DFT results

Task: estimate the PET-MAD-S 1.6+D3(BJ) (machine-learned potential) result for C4H10Cl2N10Zn (C2/c, monoclinic) (+3.6% biaxial (001) strain at constant perpendicular cell length).
Answer: E_strain 2.174 meV/atom and mean in-plane stress (negative in compression) 0.772 GPa

Q: What does r²SCAN give for HfZrPt2Pd4 (P4/mmm, tetragonal) (ε_biax = +0.8% in the (110) plane)?
A: The average volume per atom is 16.1 Å3/atom.

Task: estimate the r²SCAN result for rock-salt CdTe (Fm-3m, cubic) (uniaxial strain ε = +1.6% along [001]).
Answer: average volume per atom 28.4 Å3/atom
When unstrained CdTe (F-43m) is measured, the volume is 34.01 Å³/atom (diffraction).

Q: What does HSE06 give for Ba2BiNbO6 (C2/m)?
A: The CBM effective mass is 0.48 m0.

Q: What does GGA-PBEsol give for ordered Mg0.8Zn0.2S (R-3m, rhombohedral) (using the Mg4ZnSe5 cell parameters)?
A: The median photon energy of the optical transitions is 5.417 eV.

Q: What does PBEsol+DMFT give for cubic perovskite LaNiO3?
A: The highest long-lived on-site d-electron moment in the paramagnetic (PM) phase is 0.481 Bohr magnetons, the instantaneous d-shell moment (maximum over sites) is 1.320 Bohr magnetons and the ratio of the quasiparticle effective mass to the band mass is 2.488.

Q: What does rVV10 give for Pd2MnGa (Fm-3m, cubic)?
A: The density of electronic states g(E) within roughly 0.2 eV on either side of the Fermi level is 0.513 states/eV per atom, the average band velocity magnitude at EF is 6.129 10⁵ m/s, the spin polarization near the Fermi level is -21.07 % and the maximum local spin moment is 3.785 Bohr magnetons.

Task: estimate the r²SCAN result for Mn2FeIr2CoAl2 (P-4m2, tetragonal) (remark: doubtful).
Answer: formation energy -0.50 eV per atom